Formula & Space group & experiment & Method & Remark & Result \\
\hline
In5NSb4 & I-4 & - & SevenNet-0 (machine-learned potential) & - & K0 45 GPa \\
tetragonal MoAu3Zn2 & P4/mmm & - & DFT-LDA & doubtful: it includes the strain energy of another functional's geometry & E_f -0.05 eV atom⁻¹ \\
tetragonal AgAl3P2Se2 & P-4m2 & - & r²SCAN & - & ρ_calc 3.763 g/cc; mean nearest-neighbour distance 2.418 Å; lattice constant a 3.901 Å; lattice parameter c 11.85 Å; mean distance d_avg of the 4 nearest atoms from the Al site 2.387 Å \\
trigonal Sc2ZrN3 & P-3m1 & - & rMS-RPBEl & - & mean atomic volume 11.8 Å^3/atom \\
Ni2AlSi2 & P-3m1 & - & HISS & - & mean atomic volume 12.3 Å^3/atom \\
monoclinic La3YSb2Se2 & Pm & - & r²SCAN & - & ρ_calc 6.153 g/cc; mean nearest-neighbour distance 3.073 Å; lattice constant a 7.623 Å; b-axis length 4.435 Å; lattice parameter c 7.685 Å; angle β between the conventional lattice vectors a and c 109.6 degrees \\
trigonal Co2GaGe2 & P-3m1 & - & BLYP & - & calculated electronic band gap 0.00 eV \\
Au2In3 & P-3m1 & - & GGA-PBEsol & - & E_f -0.17 eV atom⁻¹ \\
tetragonal LiBSe2 & I-42d & - & MACE-MPA-0 (machine-learned potential) & - & E_f -0.55 eV atom⁻¹ \\
GeSe2 & I4/mcm & - & HSE & - & mean atomic volume 22.2 Å^3/atom \\
Mo2SnN & P63/mmc & - & r²SCAN & - & electronic DOS in a window of about ±0.2 eV centered on the Fermi energy 0.749 states/eV per atom \\
Cs2K2SSe & R3m & - & GGA-PBEsol & - & max. Γ phonon freq. (computed cell) 168.3 1/cm; energy of mixing ΔE_mix (reference states: Cs4SSe and K4SSe, both in space group R-3m) 35.59 meV/atom \\
monoclinic ordered Mg0.5Cd0.5O & C2/c & - & GGA-PBEsol & - & E_f -1.74 eV atom⁻¹ \\
L12 PdCu3 & Pm-3m & volume 12.56 Å³/atom (diffraction) & GGA-PBEsol & - & mean atomic volume 12.2 Å^3/atom \\
tetragonal V5RuGe2 & P-4m2 & - & r²SCAN & - & electron-phonon resistivity at 300 K 70.0 uOhm cm \\
trigonal Al3As2Sb & P3m1 & - & DFT-LDA & - & K0 68 GPa \\